Simulation summary

KSrSb in F-43m was studied in HSE06 (remark: doubtful: it includes the strain energy of another functional's geometry), where its formation energy from the elements equals -0.8 eV atom⁻¹.
Ba$_2$CaSeO$_6$ in Fm-3m was studied in r2SCAN, where its formation energy from the elements equals -2.4 eV atom⁻¹.
Within PET-MAD-S 1.6 (machine-learned potential), PtTeO4 in I-4 (remark: without LO-TO splitting) is found to have a highest-frequency Γ mode without LO–TO splitting of 628 1/cm.
Within r2SCAN, Cd$_2$HgZnSe$_3$S in Pmm2 ((001) biaxial strain, ε$_∥$ = +2.4%, ε$_⊥$ = 0) is found to have a lowest optical phonon frequency at Γ (imaginary shown as negative) of 28.86 1/cm.
Within r2SCAN, ferroelectric LiNbO3 in R3c (-1.2% uniaxial strain along [0001]) (remark: without LO-TO splitting) is found to have a highest-frequency Γ mode without LO–TO splitting of 892 1/cm. In the lab, unstrained LiNbO3 (R-3) shows a highest zone-centre phonon of 738 cm⁻¹ (powder, Raman scattering).
Within r²SCAN-L, PtCd3 in Pmmm is found to have a N(E) within ~0.2 eV of E$_F$ of 0.308 states/eV per atom and a mean Fermi velocity ⟨v$_F$⟩ of 10.26 10⁵ m/s.
In3AlP3Sb in Pmm2 was studied in PBEsol, where its V/N equals 26 Å³/atom.
Within PBEsol, In$_4$AlGaN$_6$ in Pm (remark: without LO-TO splitting) is found to have a highest-frequency Γ mode without LO–TO splitting of 667 1/cm.